DFT results

DFT-r2SCAN run on RbCdSb (space group P4/nmm), -1.2% biaxial strain in the (001) plane finished: strain energy per atom = 1.746 meV/atom, direction-averaged in-plane stress σip (positive for tension) = -0.608 GPa
MACE-MPA-0 (machine-learned potential) run on InPS4 (space group I-4) finished: mean atomic volume = 25 Å^3/atom [observed: volume 23.87 Å³/atom (diffraction)]
DFT-PBEsol run on Mg2Cd4ZnSe7 (space group R3m, No. 160), +3% [0001] uniaxial strain, lateral dimensions fixed finished: harmonic mean of the directional hole effective masses = 0.282 mₑ, strain energy per atom = 5.805 meV/atom, axial stress under uniaxial loading (tensile positive) = 2.479 GPa
DFT (LDA) run on ZrTiV2O8 (space group C222), -1.5% uniaxial strain along [100] finished: N(E) within ~0.4 eV of EF = 0.423 states/eV per atom, degree of spin polarisation around EF = 87.01 %, largest single-site spin moment (m_max) = 1.022 μ_B
DFT-PBEsol run on TiIn2 (space group I4/mmm, No. 139) finished: crystallographic density Dx = 7.457 g/cm³, average distance from each atom to its closest neighbor = 2.929 Å, lattice parameter a = 3.110 Å, unit cell dimension c = 12.78 Å, average In-site bond length (12 nearest neighbors) = 3.128 Å
PBE+D3(BJ) run on rock-salt zinc oxide (space group Fm-3m, No. 225) finished: formation energy from the elements = -1.3 eV atom⁻¹ [observed: ZnO (zincite, P63mc): formation enthalpy -348 kJ/mol (298 K)]
PBE+D3(BJ) run on BiSb3SeTe5 (space group R3m), -0.75% uniaxial strain along [001] finished: mean atomic volume = 31 Å^3/atom
DFT-PBE run on Ni2GeSi (space group P21/m, No. 11), at a pressure of 4 GPa finished: DOS(EF) = 0.257 states/eV per atom